{"formula": "hcp Re", "case": "at 2.5 GPa", "xc": "r2SCAN", "a-axis length [Å]": 2.751, "c [Å]": 4.460, "ρ [g/cm^3]": 21.16, "mean nearest-neighbour (NN) spacing [Å]": 2.738, "shortest bond length from Re to its first coordination sphere [Å]": 2.738, "longest Re bond length in the first coordination shell [Å]": 2.751, "experiment": "Re (hcp (A3), P63/mmc) at ambient pressure: a = 2.76, c = 4.45 Å (298 K); Re (hex, P63/mmc) at ambient pressure: density 21 g/cm³"}
{"formula": "tetragonal BaMn2Sb2 (barium manganese antimonide)", "sg": "I4/mmm, #139", "xc": "PBEsol", "a-axis length [Å]": 4.300, "c [Å]": 13.68, "ρ [g/cm^3]": 6.441, "mean nearest-neighbour (NN) spacing [Å]": 2.836, "experiment": "a = 4.397, c = 14.33 Å (tetragonal ThCr2Si2-type, single crystal, 300 K, single-crystal XRD)"}
{"formula": "orthorhombic Ba-In-Al-Bi compound Ba10InAl10Bi", "sg": "Pmm2, #25", "case": "+1.6% biaxial strain in the (001) plane", "xc": "r2SCAN", "a-axis length [Å]": 6.171, "lattice constant b [Å]": 11.46, "c [Å]": 10.47, "ρ [g/cm^3]": 4.411, "mean nearest-neighbour (NN) spacing [Å]": 3.186, "shortest bond length from Bi to its first coordination sphere [Å]": 3.542}
{"formula": "tetragonal Ru-Cu-Al compound RuCuAl2", "sg": "P4/mmm, #123", "xc": "PBE", "a-axis length [Å]": 3.069, "c [Å]": 5.722, "ρ [g/cm^3]": 6.736, "mean nearest-neighbour (NN) spacing [Å]": 2.586, "shortest bond length from Al to its first coordination sphere [Å]": 2.573, "longest Al bond length in the first coordination shell [Å]": 3.069}
{"formula": "CaF2-type NiSi2", "xc": "PBEsol", "a-axis length [Å]": 5.391, "ρ [g/cm^3]": 4.870, "mean nearest-neighbour (NN) spacing [Å]": 2.334, "experiment": "a = 5.393 Å (CaF2 type), density 4.89 g/cm³ (cubic)"}
{"formula": "rhombohedral Rb2CuNi3F12 (rubidium copper nickel fluoride)", "sg": "R-3m, #166", "xc": "PBE+U", "a-axis length [Å]": 7.179, "c [Å]": 18.04}
{"formula": "triclinic Al-Cu compound AlCu", "sg": "P-1, #2", "xc": "r2SCAN", "a-axis length [Å]": 4.061, "lattice constant b [Å]": 6.317, "c [Å]": 6.333, "ρ [g/cm^3]": 5.497, "mean nearest-neighbour (NN) spacing [Å]": 2.448, "shortest bond length from Al to its first coordination sphere [Å]": 2.384, "experiment": "AlCu (η, C2/m): density 5.31 g/cm³"}
{"formula": "trigonal Nb2C (niobium carbide)", "sg": "P-3m1, #164", "case": "-1.5% uniaxial strain along [11-20]", "xc": "PBE", "a-axis length [Å]": 3.135, "c [Å]": 4.992, "ρ [g/cm^3]": 7.817, "mean nearest-neighbour (NN) spacing [Å]": 2.183, "shortest bond length from C to its first coordination sphere [Å]": 2.183, "longest C bond length in the first coordination shell [Å]": 2.204, "experiment": "unstrained Nb2C (Mo2C type, P-3m1): a = 3.122, c = 4.964 Å, density 7.85 g/cm³ (x-ray)"}
{"formula": "triclinic Li3AlAs2Mo2O14", "sg": "P-1, #2", "case": "+1.2% uniaxial strain along [001]", "xc": "PBE", "a-axis length [Å]": 5.255, "lattice constant b [Å]": 5.468, "c [Å]": 9.705, "ρ [g/cm^3]": 3.963, "mean nearest-neighbour (NN) spacing [Å]": 1.800, "shortest bond length from Li to its first coordination sphere [Å]": 2.061, "experiment": "Li3AlAs2Mo2O14 (P-1): a = 5.213, b = 5.426, c = 9.474 Å (single crystal, 298 K, single-crystal X-ray diffraction, on the paper's own axes)"}
{"formula": "monoclinic La2YLuO6 (lanthanum yttrium lutetium oxide)", "sg": "Pm, #6", "case": "-2% uniaxial strain along [001]", "xc": "PBE", "a-axis length [Å]": 6.104, "lattice constant b [Å]": 3.925, "c [Å]": 6.326, "ρ [g/cm^3]": 7.000, "mean nearest-neighbour (NN) spacing [Å]": 2.263, "shortest bond length from La to its first coordination sphere [Å]": 2.332}
{"formula": "GeVCSn", "sg": "R3m", "case": "at 8 GPa", "xc": "rev-vdW-DF2", "a-axis length [Å]": 3.035, "c [Å]": 24.37, "ρ [g/cm^3]": 6.516, "mean nearest-neighbour (NN) spacing [Å]": 2.142, "shortest bond length from Sn to its first coordination sphere [Å]": 2.284, "longest Sn bond length in the first coordination shell [Å]": 2.284}
{"formula": "cubic double perovskite InAgCs2Br6", "xc": "PBEsol", "a-axis length [Å]": 10.92, "ρ [g/cm^3]": 4.943, "mean nearest-neighbour (NN) spacing [Å]": 2.934, "experiment": "a = 11 Å (cubic double perovskite, powder, XRD)"}
{"formula": "tetragonal ordered Sn0.25Si0.25Ge0.5", "sg": "P-4m2, #115", "case": "+2% biaxial strain in the (001) plane", "xc": "PBE", "a-axis length [Å]": 4.249, "c [Å]": 5.832, "ρ [g/cm^3]": 4.606, "mean nearest-neighbour (NN) spacing [Å]": 2.540, "shortest bond length from Ge to its first coordination sphere [Å]": 2.501, "longest Ge bond length in the first coordination shell [Å]": 2.657}
{"formula": "Ge5Se4Te", "sg": "C2/m", "case": "at 1 GPa", "xc": "r2SCAN", "a-axis length [Å]": 13.26, "lattice constant b [Å]": 4.006, "c [Å]": 9.812, "ρ [g/cm^3]": 5.901, "mean nearest-neighbour (NN) spacing [Å]": 2.762, "volume change [%]": -1.799}
{"formula": "trigonal CsRbZrF6 (cesium rubidium zirconium fluoride)", "sg": "P-3m1, #164", "xc": "r2SCAN", "a-axis length [Å]": 6.276, "c [Å]": 9.723, "ρ [g/cm^3]": 4.242, "mean nearest-neighbour (NN) spacing [Å]": 2.237, "shortest bond length from Cs to its first coordination sphere [Å]": 3.006, "longest Cs bond length in the first coordination shell [Å]": 3.230}
{"formula": "monoclinic Ga3InAs2Sb2", "sg": "Pm, #6", "xc": "PBEsol", "a-axis length [Å]": 6.946, "lattice constant b [Å]": 4.232, "c [Å]": 7.325, "ρ [g/cm^3]": 5.532, "mean nearest-neighbour (NN) spacing [Å]": 2.527, "angle between the a and c axes of the conventional cell [deg]": 90.14}